Within r²SCAN+rVV10, ThN2H2 [P21/m] is found to have a cell volume per atom of 12.0 A^3/atom.

Within r²SCAN+rVV10, the cerium zirconium antimonide CeZrSb [P4/nmm] is found to have a cell volume per atom of 27.4 A^3/atom.

the Th-Co-Tl compound Th2Co2Tl [Pmmn] was studied in r²SCAN+rVV10, where its cell volume per atom equals 21.2 A^3/atom.

As measured, RbTcO4 (I41/a) has a volume of 18.70 Å³/atom (diffraction). Within r2SCAN, scheelite-type rubidium pertechnetate [I41/a] is found to have a cell volume per atom of 18.7 A^3/atom.